Calculated properties

intermetallic Mn3Sn (space group P63/mmc), under an applied pressure of 6 GPa
functional: r2SCAN
remark: doubtful
orbital moment m_orb of the most strongly magnetic element: 0.006 Bohr magnetons

auric chloride (space group P21/c), +3% (001) biaxial strain
functional: r2SCAN+D3(BJ)
average volume per atom: 26.6 Å³/atom
experiment: unstrained AuCl3 (P21/c): volume 26.81 Å³/atom (diffraction)

Fe8Li3ZnGe4 (iron lithium zinc germanide) (space group I4/mmm)
functional: r2SCAN
remark: doubtful: it relaxed to a cell whose proportions differ from the given one's by over 8%
density of states N(E) averaged over approximately E_F ± 0.4 eV: 0.489 states/eV per atom
spin polarization P close to the Fermi level: -38.49 %
isotropic shear modulus μ (Hill approximation): 25.58 GPa
Young's modulus (Voigt–Reuss–Hill average): 67.65 GPa
elastic stiffness constant C11: 89.53 GPa
elastic stiffness constant C12: 79.29 GPa

intermetallic AuCd2 (space group Immm)
functional: PBEsol+D3+SOC
density of states N(E) averaged over approximately E_F ± 0.2 eV: 0.290 states/eV per atom
average electron speed at the Fermi level: 12.24 10⁵ m/s